PBEsol on HSE06 bands + SOC gives ordered Ge₀.₁₂₅Si₀.₈₇₅ (space group Pmm2) a one-third of the trace of the electron mobility tensor at room temperature of 781.1 cm²/(V s) and a p-type carrier mobility at room temperature (orientational average) of 725.7 cm²/(V s).

Experiment gives SiO2 (amorphous) an electron mobility of 20 cm²/(V s) (300 K, lattice mobility). Experiment gives SiO2 (phase not stated) an electron mobility of 20 cm²/(V s) (300 K). PBEsol on HSE06 bands + SOC predicts that SiO₂ (space group I4₁/amd) has a one-third of the trace of the electron mobility tensor at room temperature of 472.6 cm²/(V s), a μn (⊥ c, T = 300 K) of 465.5 cm²/(V s) and a c-axis electron mobility μn (300 K) of 486.9 cm²/(V s).

PBEsol on HSE06 bands + SOC predicts that Ga₂BAs₃ (space group I4̄m2) ((001) plane strained biaxially by +1.5%) has a one-third of the trace of the electron mobility tensor at room temperature of 322.9 cm²/(V s), an electron mobility at room temperature averaged over directions in the strained plane of 441.5 cm²/(V s), an electron mobility μ⊥ (perpendicular to the strained plane, T = 300 K) of 85.75 cm²/(V s), a p-type carrier mobility at room temperature (orientational average) of 804.6 cm²/(V s), an average hole mobility in the strained plane at room temperature of 878.0 cm²/(V s) and an out-of-plane hole mobility at room temperature (normal to the strain plane) of 658.0 cm²/(V s).

Measurements on Ga0.5Al0.5N (alloy, P63mc) find an electron mobility of 74 cm²/(V s) (film, 4.4e+18 carriers per cm³, n-type, Si-In co-doped). PBEsol on HSE06 bands + SOC predicts that ordered Ga₀.₅Al₀.₅N (space group R3m) (+0.5% [112̄0] uniaxial strain) (remark: doubtful: the differences between the cells may be largely numerical noise or rounding) has a one-third of the trace of the electron mobility tensor at room temperature of 1458 cm²/(V s) and a μe along the stress axis at room temperature of 1532 cm²/(V s).

PBEsol on HSE06 bands + SOC gives ScGaAlN3 (space group I4mm) a one-third of the trace of the electron mobility tensor at room temperature of 210.2 cm²/(V s), a μn (⊥ c, T = 300 K) of 314.5 cm²/(V s), a c-axis electron mobility μn (300 K) of 1.547 cm²/(V s), a p-type carrier mobility at room temperature (orientational average) of 159.2 cm²/(V s), a hole mobility perpendicular to the c axis at room temperature of 198.3 cm²/(V s) and a hole drift mobility μp (∥ c, T = 300 K) of 80.96 cm²/(V s).

PBEsol on HSE06 bands + SOC predicts that AlZnIrTi (space group F4̄3m) (-1% [111] uniaxial strain) has a one-third of the trace of the electron mobility tensor at room temperature of 33.02 cm²/(V s), a μe along the stress axis at room temperature of 33.27 cm²/(V s), a mean transverse electron mobility (⊥ to the loading axis, 300 K) of 32.89 cm²/(V s), a p-type carrier mobility at room temperature (orientational average) of 96.90 cm²/(V s), a hole mobility parallel to the applied stress at room temperature of 102.0 cm²/(V s) and an average hole mobility perpendicular to the stress at room temperature of 94.34 cm²/(V s).

PBEsol on HSE06 bands + SOC predicts that ordered Mg₀.₅Cd₀.₅Se₀.₅Te₀.₅ (space group R3m) (P = 3 GPa) (remark: doubtful) has a one-third of the trace of the electron mobility tensor at room temperature of 470.5 cm²/(V s) and a μn (⊥ c, T = 300 K) of 458.3 cm²/(V s).

Experimentally, unstrained Mg2Si (Fm-3m) has an electron mobility of 400 cm²/(V s) (298 K) and a hole mobility of 65 cm²/(V s) (300 K, Hall mobility). PBEsol on HSE06 bands + SOC gives antifluorite Mg₂Si (+4.5% shear deformation between [001] and [110]) a one-third of the trace of the electron mobility tensor at room temperature of 483.1 cm²/(V s) and a p-type carrier mobility at room temperature (orientational average) of 269.9 cm²/(V s).